First-principles data

| Formula | Space group | System | Functional | Volume [Å³/atom] | experimental value |
|---|---|---|---|---|---|
| orthorhombic La$_{2}$TiO$_{5}$ | - | - | r2SCAN meta-GGA | 15.5 | volume 15.46 Å³/atom (293 K, diffraction) |
| IrPtSnSiSb | P21 | - | r²SCAN+rVV10 | 19.4 | - |
| monoclinic NiAs$_{2}$S$_{4}$ | C2/m | - | r²SCAN+rVV10 | 21.3 | - |
| orthorhombic Bi$_{5}$Au$_{2}$S$_{3}$ | Cmmm | without spin polarization | r²SCAN+rVV10 | 25.6 | - |
| orthorhombic SrBr$_{2}$ (strontium bromide) | Pnma | - | r2SCAN meta-GGA | 35.2 | volume 37.65 Å³/atom (diffraction) |
| orthorhombic ScNiAg$_{3}$Bi$_{3}$ | Amm2 | - | r²SCAN+rVV10 | 22.5 | - |
| monoclinic GeW$_{2}$O$_{6}$ | C2/c | - | r2SCAN meta-GGA | 12.3 | - |
| orthorhombic Ti$_{2}$MoN$_{4}$ | Pnnm | - | r2SCAN meta-GGA | 10.5 | - |